DFT results

Within r2SCAN+rVV10, Si4BC4P (R3m) (temperature: 300, grain: 20) is found to have a c-axis lattice thermal conductivity at 300 K from the Boltzmann transport equation with r2SCAN of 309.83 W/m·K.
HfZr2TiPt4 (Pmm2) was studied in r²SCAN, where its compression modulus equals 182 GPa.
FeTe2 (Pa-3) was studied in HSE, where its computed bandgap equals 0.0 eV. Measurements on FeTe2 (Pnnm) find a band gap of 0.35 eV (electrical transport).
Within r2SCAN+U, a (001)-oriented surface of tetragonal K₄Ni₃F₁₀ (I4/mmm) is found to have a surface energy per unit area of 0.2 J m⁻².